In experiments on MgO2Zn (alloy, P63mc), the band gap is 4.5 eV (film). According to HSE06@PBE, MgO2Zn in P-3m1, trigonal has a theoretical direct gap Eg,dir of 3.786 eV.
According to HSE06@PBE, Ge6SeTe5 in Cm, monoclinic has a theoretical direct gap Eg,dir of 1.012 eV.